Simulation summary

monoclinic ScRe5 (C2/m)
functional: PBEsol
volume: 15.1 Å³ per atom

cubic K2TaBr6 (Fm-3m), (001)-plane biaxial strain: +0.75%
functional: r2SCAN
volume: 32.1 Å³ per atom

trigonal Ti3TaTl2C2 (P3m1), at 6 GPa
functional: r2SCAN
volume: 14.8 Å³ per atom

Ir4P4Se3S (R3)
functional: HSE06
volume: 16.0 Å³ per atom

hexagonal CaLa2Zn6 (P6/mmm)
functional: optB88-vdW
volume: 22.1 Å³ per atom

trigonal TaMoSi2C4 (P3m1)
functional: HISS
volume: 11.8 Å³ per atom

RbIrBiO6 (P312)
functional: PBEsol
remark: doubtful
volume: 17.9 Å³ per atom

orthorhombic TiMoAs2 (Pmc21), uniaxially strained by -2% along [001]
functional: r2SCAN
volume: 16.6 Å³ per atom

Hf4AlC3 (P63/mmc), +0.5% biaxial strain in the (11-20) plane
functional: MACE-MPA-0 (machine-learned potential)
volume: 14.7 Å³ per atom

triclinic C10H11NTe (P-1), at 4 GPa
functional: rVV10
volume: 8.7 Å³ per atom
expt.: C10H11NTe (P-1) at ambient pressure: volume = 11.24 Å³/atom (294 K, diffraction)

monoclinic Mg3Nb2O8 (C2/m), uniaxially strained by -3% along [100]
functional: MACE-MPA-0+D3(BJ) (machine-learned potential)
volume: 12.0 Å³ per atom

tetragonal La3AuN3 (P4/mmm), uniaxially strained by +1.5% along [100]
functional: HSE06
volume: 18.4 Å³ per atom

tetragonal In2Al3As4Sb (I-4m2)
functional: PBEsol
volume: 26.2 Å³ per atom

rhombohedral Zn3In2Se6 (R3), uniaxially strained by +2.25% along [11-20]
functional: r2SCAN
volume: 26.0 Å³ per atom

hexagonal Ta4Pt3 (P6/mmm)
functional: EAM (force field)
volume: 17.4 Å³ per atom

orthorhombic Sc8AsP5S2 (Immm)
functional: HSEsol
volume: 18.1 Å³ per atom

tetragonal HgI (I4/mmm)
functional: vdW-DF-cx
remark: doubtful: it relaxed to a cell whose proportions differ from the given one's by over 8%
volume: 33.4 Å³ per atom
expt.: volume = 35.39 Å³/atom (diffraction)

rhombohedral Au2BiSe (R-3m)
functional: PBEsol
volume: 22.3 Å³ per atom

monoclinic Cd4HgTe2Se3 (Cm)
functional: PBEsol
remark: doubtful: it relaxed to a cell whose proportions differ from the given one's by over 8%
volume: 30.7 Å³ per atom

monoclinic Sn3Se4 (C2/m)
functional: MACE-MPA-0 (machine-learned potential)
volume: 29.3 Å³ per atom

CsRbOsO4 (I-4), I-4 order with 100% unlike pairs
functional: PBEsol
volume: 26.2 Å³ per atom

orthorhombic YCl3 (Pmmn)
functional: r2SCAN
volume: 28.6 Å³ per atom
expt.: YCl3 (C2/m): volume = 31.05 Å³/atom (diffraction)

orthorhombic C6H10N2O4 (Ibam), at 1.5 GPa
functional: r2SCAN+D3(BJ)
volume: 7.4 Å³ per atom
expt.: C6H10N2O4 (Ibam) at ambient pressure: volume = 8.17 Å³/atom (293 K, diffraction)

rhombohedral In5Al3P4Sb4 (R3m), (0001)-plane biaxial strain: -0.8%
functional: HSE06
volume: 27.7 Å³ per atom